[PET-OMat-S (machine-learned potential)] VGeO4 [Cmmm]: incompressibility = 213 GPa
[PBE] rhombohedral Ru2Co2NiSi10 [R3m], +1.5% axial strain in the [0001] direction: unit-cell edge length a = 3.790 angstrom, unit-cell edge length c = 50.28 angstrom, D_calc = 5.254 g/cc, ⟨dNN⟩ = 2.359 angstrom, shortest Ni–X distance (X in the first shell) = 2.341 angstrom, longest Ni–neighbour distance in the first coordination sphere = 2.394 angstrom
[PBEsol+D3(BJ)] tetragonal InHF2 [P4/mmm], (001)-plane biaxial strain: -2.4%: CBM effective mass = 0.30 m_e
[PET-MAD-S 1.6 (machine-learned potential)] ZrHf3Si4 [Pmmm] (remark: without LO-TO splitting): highest phonon wavenumber at q = 0 (without LO–TO splitting) = 341 cm-1
[r²SCAN] hexagonal Zr4Al3C6 [P63/mmc], +2% axial strain in the [11-20] direction: unit-cell edge length a = 3.354 angstrom, unit-cell edge length c = 32.92 angstrom, D_calc = 5.300 g/cc, ⟨dNN⟩ = 2.167 angstrom, shortest Al–X distance (X in the first shell) = 1.945 angstrom, longest Al–neighbour distance in the first coordination sphere = 2.071 angstrom
[HSE06] HfGe2SiO8 [C2/m], on the lattice of HfTi2SiO8: calculated energy band gap = 3.77 eV
[PET-OMat-S (machine-learned potential)] tetragonal MoNbN2 [P4/mmm] (remark: without LO-TO splitting): highest phonon wavenumber at q = 0 (without LO–TO splitting) = 421 cm-1
[PBE0@PBE] monoclinic Ga3AlN4 [Cm], Cm-ordered, unlike-pair fraction 29%: calculated energy band gap = 3.94 eV [observed: Ga3AlN4 (alloy, P63mc): band gap = 3.95 eV (film, 106 nm, 300 K, spectroscopic ellipsometry)]
[SevenNet-l3i5 (machine-learned potential)] Al3B3N4As2 [Amm2] (remark: doubtful: it includes the strain energy of another functional's geometry): heat of formation = -0.33 eV atom⁻¹
[PET-MAD-S 1.6 (machine-learned potential)] rhombohedral Si2CGe [R3m]: heat of formation = 0.29 eV atom⁻¹
[PBE] PbSe, 2D sheet: calculated smallest direct gap = 1.281 eV
[PBE+D3(BJ)] Al2PSb [R3m], at 2 GPa: average volume per atom = 23.7 A^3/atom
[PBE] rhombohedral ZnSnAs2 [R3m]: heat of formation = -0.16 eV atom⁻¹ [observed: ZnSnAs2 (I-42d): formation enthalpy = -58.6 kJ/mol]
[PBE] rhombohedral FeNi2TeO6 [R3]: total magnetic moment per atom = 0.41 μB/atom
[rVV10] GeInSbS4 [R3m], on the lattice of GeBiSbS4: ⟨dNN⟩ = 2.662 angstrom, average distance from the In site to its 6 nearest neighbors = 2.734 angstrom
[PBE0] trigonal WSTe [P-3m1], (0001)-plane biaxial strain: -0.75%: calculated smallest direct gap = 2.757 eV
[PBEsol] cubic Ba2CuWO6 [Fm-3m], sheared by +3.6% between the [110] and [001] axes: ⟨dNN⟩ = 2.128 angstrom, shortest W–X distance (X in the first shell) = 1.932 angstrom, longest W–neighbour distance in the first coordination sphere = 1.933 angstrom
[GW (G₀W₀@PBE)] InGaN2 [P3m1]: calculated energy band gap = 0.60 eV [observed: In0.5Ga0.5N (alloy, wurtzite, P63mc): band gap = 1.75 eV (film, 295 K, optical absorption)]
[PBE] wurtzite AlSb: lowest optical-branch frequency at the BZ center (negative for an imaginary mode) = 47.21 cm-1
[PET-MAD-S 1.6 (machine-learned potential)] double perovskite Ba2YTaO6 [Fm-3m]: incompressibility = 140 GPa [observed: bulk modulus = 157 GPa (powder, synchrotron X-ray diffraction in a diamond anvil cell)]
[PET-MAD-S 1.6 (machine-learned potential)] trigonal GaAl3B2N6 [P3m1], pressure: 12 GPa: average volume per atom = 8.7 A^3/atom
[GLLB-SC] tetragonal HfSiO4 [P-421m], pressure: 5 GPa: directionally averaged hole effective mass (harmonic mean) = 1.876 m_e
[PBE] tetragonal MnCuCd2 [P4/mmm], (001)-plane biaxial strain: -1.2%: lattice strain perpendicular to the (001) planes = 2.345 %
[SevenNet-0 (machine-learned potential)] bct Sn [I4/mmm]: average volume per atom = 27.9 A^3/atom [observed: volume = 29.51 Å³/atom (diffraction)]